compound & symmetry & case & experiment & functional & remark & result \\
\hline
ordered Mg₀.₅Cd₀.₂₅Zn₀.₂₅S & P3m1 & - & - & TASK & - & direction-averaged hole mass m_h (harmonic mean) 0.770 m₀ \\
ordered NbGa₀.₅Al₁.₅ & R3̄m & - & - & BEEF-vdW & - & modulus of rigidity (Hill average) 87.17 GPa; aggregate Young's modulus Y (VRH) 216.8 GPa; stiffness matrix element C11 252.7 GPa; stiffness matrix element C12 83.90 GPa; stiffness matrix element C13 80.85 GPa; stiffness matrix element C33 271.6 GPa \\
Hg₃BiI₃ & Pm & uniaxial [010] strain of -1.5% & - & DFT (PBEsol) & - & spectral reflectance at 589 nm 35.17 %; n(589 nm) 3.233; extinction coefficient at 589 nm 1.425; n(193 nm) 1.470; extinction coefficient at 193 nm 1.719 \\
Cu₂ZnSnSe₄ & I4̄2m & - & Cu2ZnSnSe4 (I-4): band gap = 1.0 eV & hybrid DFT (HSE06) & - & theoretical band-gap energy 0.6 eV \\
ordered AlP₀.₁₂₅As₀.₆₂₅Sb₀.₂₅ & R3m & (112̄0) in-plane biaxial strain of +0.5% & - & SCAN+rVV10 & - & theoretical band-gap energy 0.6 eV \\
Li2CuSbS4 & Pc & - & - & mTASK & - & theoretical smallest direct gap 1.706 eV \\
Lu₂NbVO₈ & C2 & under an applied pressure of 3 GPa & - & DFT (PBEsol) & - & longest Lu bond length in the first coordination shell 2.390 Å; relative change in volume ΔV/V_0 -1.959 % \\
Na3NbS2Se2 & Cmm2 & - & - & DFT (r2SCAN) & doubtful & direction-averaged hole mass m_h (harmonic mean) 4.593 m₀ \\